Computed values

Within MACE-MPA-0 (machine-learned potential), As1 In3 P1 Sb1 in No. 156 is found to have a bulk modulus B of 49 GPa.

Within MACE-MPA-0+D3(BJ) (machine-learned potential), ordered GaAs$_{0.25}$P$_{0.25}$Sb$_{0.5}$ in No. 6 is found to have a bulk modulus B of 67 GPa.

Within DFT (PBEsol), MgZnAl4O8 in F-43m is found to have a bulk modulus B of 197 GPa.

Cd2 O8 S1 Se1 in No. 6 was studied in MACE-MPA-0 (machine-learned potential), where its bulk modulus B equals 53 GPa.

Within PET-OMat-S (machine-learned potential), ordered Ge$_{0.5}$SiSn$_{0.5}$C in No. 156 is found to have a bulk modulus B of 109 GPa.

Within MACE-MPA-0 (machine-learned potential), rock-salt NaF in No. 225 is found to have a bulk modulus B of 38 GPa. As measured, it has a bulk modulus of 48.3 GPa (298 K, ultrasonic pulse superposition).

Within DFT (PBEsol), As1 Ga4 N3 in No. 215 is found to have a bulk modulus B of 137 GPa.

Within SevenNet-l3i5+D3(BJ) (machine-learned potential), Bi2 S3 in No. 12 is found to have a bulk modulus B of 37 GPa. As measured, Bi2 S3 (Pnma) has a bulk modulus of 36.6 GPa.

ordered Zr$_{0.5}$Ti$_{0.5}$Si in No. 31 was studied in DFT (PBE), where its bulk modulus B equals 143 GPa.

Al1 Ga1 In1 N4 Y1 in No. 8 was studied in DFT (PBEsol), where its bulk modulus B equals 143 GPa.

Ca1 Se2 Te2 Y2 in No. 10 was studied in DFT (PBEsol), where its bulk modulus B equals 39 GPa.

Ag2 Co8 Cu1 Ir1 in No. 6 was studied in SevenNet-l3i5 (machine-learned potential), where its bulk modulus B equals 176 GPa.